First-principles data

| compound | space group | system | theory | remark | result | experimental value |
|---|---|---|---|---|---|---|
| Be2Ru9Lu3B4 | #191 | - | r²SCAN | - | formation energy -0.41 eV/atom | - |
| Be3Ni2Nb | #191 | - | the learned potential PET-OMATPES, at its own relaxed structure and not DFT's | - | volume in a learned potential, at its own relaxed structure 10.56 Å³ per atom; formation energy in a learned potential, at its own relaxed structures -0.348 eV per atom; energy above rivals in a learned potential, at its own relaxed structures 56 meV per atom | - |
| AuClF | I-42d | - | rev-vdW-DF2 | - | magnetic moment 0.00 μB/atom | - |
| Lu4O5S | P-3m1 | - | HSE06 | - | computed band gap 4.34 eV | - |
| V4C3 | #221 | - | r²SCAN | - | bulk modulus 264 GPa | - |
| BaAgSeF | P4/nmm | - | r2SCANh | - | magnetic moment 0.00 μB/atom | - |
| C15 Co2Zr | - | double counting: fixed, kelvin: 600 | PBEsol+DMFT at 600 K with a fixed double counting | - | magnetic ions' share of the states at the poorer edge of the gap by DMFT, taken as 0 if there is no gap or a wide band sets it 0.0 % | - |
| Mo2Cl7 | #35 | - | r2SCAN+U+rVV10 | - | computed band gap 0.00 eV | - |
| Cr9NiK2S16 | #2 | - | r²SCAN | - | volume 18.4 Å³/atom | - |
| V2WRe2 | I4mm | no spin | r²SCAN | - | volume 14.2 Å³/atom | - |
| WMnFe3Ge2 | R3m | - | PBE | - | density 10.04 g/cm³; energy above competing phases 34 meV/atom; cohesive energy 5.01 eV/atom; states at Fermi level 0.41 per eV per atom | - |
| CoCsO2 | #216 | - | r2SCAN+U | - | largest atomic moment 2.92 μB; magnetisation 0.15 T; lead of parallel spins over the best other order -277 meV per magnetic atom | CoCsO2 (Cmce): ordered moment 2.628 μB (for Co, 300 K, neutron powder diffraction) |
| FeHfTe | P-3m1 | - | r2SCAN+rVV10 | the magnetic order is undecided | magnetic moment 0.00 μB/atom | - |
| sodium gallium hydride | #63 | - | r²SCAN | - | density 2.06 g/cm³; energy above competing phases -32 meV/atom; cohesive energy 2.37 eV/atom | - |
| IrCoMnGe | #131 | - | r²SCAN | - | volume 13.0 Å³/atom | - |
| TiBaRa2S5 | #69 | - | HSE06 | - | computed least direct gap 2.34 eV | - |